DFT results

When a 2D sheet of WNbS3Se (uniaxial strain of +0.75% in the sheet plane, transverse to the shortest primitive vector) is calculated with PBE, the a-axis lattice constant is 3.300 Å, the lattice parameter b is 5.780 Å, the average nearest-neighbour interatomic distance is 2.456 Å, the out-of-plane distance between the outermost atoms is 3.272 Å, the shortest Nb–X distance (X in the first shell) is 2.451 Å and the longest Nb–X distance (X = first-shell neighbor) is 2.594 Å. When Si2N2O (disilicon dinitride oxide) (Cmc2_1, no. 36) (under biaxial strain of -2% in the (001) plane) is calculated with PBEsol, the a-axis lattice constant is 8.752 Å, the lattice parameter b is 5.411 Å, the lattice parameter c is 4.886 Å, the crystal density is 2.876 g cm⁻³, the average nearest-neighbour interatomic distance is 1.664 Å and the shortest O–X distance (X in the first shell) is 1.626 Å. When Si2N2O (Cmc21) is measured, a = 8.891, b = 5.478, c = 4.83 Å (diffraction, on the paper's own axes). When unstrained Si2N2O (sinoite, Cmc21) is measured, the density is 2.84 g/cm³ (calculated from X-ray cell). When GeBi2S2Te2 (I-4m2, no. 119) (under an applied pressure of 6 GPa) is calculated with PBEsol, the a-axis lattice constant is 5.725 Å, the lattice parameter c is 10.51 Å, the crystal density is 7.806 g cm⁻³, the average nearest-neighbour interatomic distance is 2.713 Å, the shortest Te–X distance (X in the first shell) is 2.910 Å and the longest Te–X distance (X = first-shell neighbor) is 3.151 Å. When Sc4InN5 (Immm, no. 71) (under biaxial strain of -0.8% in the (010) plane) is calculated with PBE, the a-axis lattice constant is 3.204 Å, the lattice parameter b is 4.584 Å, the lattice parameter c is 15.96 Å, the crystal density is 5.167 g cm⁻³, the average nearest-neighbour interatomic distance is 2.234 Å and the shortest In–X distance (X in the first shell) is 2.292 Å. We ran LDA on TaNb3C2N2 (Cm, no. 8) (under uniaxial strain of -1% in the [010] direction) and found that its a-axis lattice constant is 10.77 Å, its lattice parameter b is 3.571 Å, its lattice parameter c is 6.350 Å, its crystal density is 8.602 g cm⁻³, its average nearest-neighbour interatomic distance is 2.076 Å and its shortest C–X distance (X in the first shell) is 2.098 Å. We ran PBE on Pd7Ni6Hg6Al7 (R-3, no. 148) and found that its a-axis lattice constant is 16.10 Å and its lattice parameter c is 5.352 Å. When MgGeN2 (magnesium germanium nitride) (P3m1, no. 156) (under biaxial strain of -1% in the (0001) plane) is calculated with PBEsol, the a-axis lattice constant is 3.177 Å, the lattice parameter c is 5.395 Å, the crystal density is 4.400 g cm⁻³, the average nearest-neighbour interatomic distance is 1.868 Å, the shortest Ge–X distance (X in the first shell) is 1.755 Å and the longest Ge–X distance (X = first-shell neighbor) is 1.984 Å. In experiments on unstrained MgGeN2 (Pna21), the density is 4.41 g/cm³ (X-ray density, X-ray powder diffraction). When rutile germanium(IV) oxide (P4_2/mnm, no. 136) (under an applied pressure of 4.5 GPa) is calculated with PBE, the a-axis lattice constant is 4.449 Å, the lattice parameter c is 2.902 Å, the crystal density is 6.051 g cm⁻³, the average nearest-neighbour interatomic distance is 1.896 Å and the average distance from the Ge site to its 6 nearest neighbors is 1.906 Å. Experimentally, GeO2 (P42/mnm) at ambient pressure has a = 4.396 Å (298 K, X-ray powder diffraction). Experimentally, GeO2 (tetragonal, P42/mnm) at ambient pressure has a density of 6.3 g/cm³. We ran r2SCAN on InAlGa2O6 (Cm) and found that its a-axis lattice constant is 11.38 Å, its lattice parameter b is 3.113 Å, its lattice parameter c is 6.632 Å, its crystal density is 5.611 g cm⁻³, its average nearest-neighbour interatomic distance is 1.860 Å and its conventional-cell β is 108.2 deg. We ran rev-vdW-DF2 on Si3H (P-3m1, no. 164) (under biaxial strain of +1% in the (0001) plane) and found that its a-axis lattice constant is 3.891 Å, its lattice parameter c is 11.20 Å, its crystal density is 1.929 g cm⁻³, its average nearest-neighbour interatomic distance is 1.939 Å, its shortest Si–X distance (X in the first shell) is 1.505 Å and its longest Si–X distance (X = first-shell neighbor) is 2.381 Å. We ran r2SCAN on LiZr2S4 (C2/m, no. 12) (under biaxial strain of -3.6% in the (100) plane) and found that its a-axis lattice constant is 14.15 Å, its lattice parameter b is 3.492 Å, its lattice parameter c is 6.062 Å, its crystal density is 3.889 g cm⁻³, its average nearest-neighbour interatomic distance is 2.544 Å and its shortest S–X distance (X in the first shell) is 2.532 Å. We ran PBE on Ag5Pb2O6 (P-31m, no. 162) and found that its a-axis lattice constant is 6.056 Å, its lattice parameter c is 6.502 Å, its crystal density is 8.440 g cm⁻³, its average nearest-neighbour interatomic distance is 2.184 Å, its shortest Ag–X distance (X in the first shell) is 2.129 Å and its longest Ag–X distance (X = first-shell neighbor) is 2.333 Å. When it is measured, a = 5.941, c = 6.435 Å (diffraction). When Cu2MnSn (Ama2) is calculated with PBEsol (remark: not the ground state), the a-axis lattice constant is 4.263 Å, the lattice parameter b is 9.456 Å, the lattice parameter c is 5.541 Å, the crystal density is 8.942 g cm⁻³, the average nearest-neighbour interatomic distance is 2.594 Å and the shortest Cu–X distance (X in the first shell) is 2.548 Å. When Ti3Bi (P6_3/mmc, no. 194) is calculated with r2SCAN, the a-axis lattice constant is 5.951 Å, the lattice parameter c is 4.831 Å, the crystal density is 7.905 g cm⁻³ and the average nearest-neighbour interatomic distance is 2.878 Å. When GdYMnSe4 (P2_1, no. 4) is calculated with PBE+U, the a-axis lattice constant is 3.988 Å, the lattice parameter b is 13.48 Å, the lattice parameter c is 6.783 Å and the conventional-cell β is 107.1 deg. We ran PBEsol on Ge3Si3N8 (R3) and found that its a-axis lattice constant is 9.377 Å, its lattice parameter c is 5.758 Å, its crystal density is 4.706 g cm⁻³, its average nearest-neighbour interatomic distance is 1.766 Å, its shortest Si–X distance (X in the first shell) is 1.735 Å and its longest Si–X distance (X = first-shell neighbor) is 1.788 Å.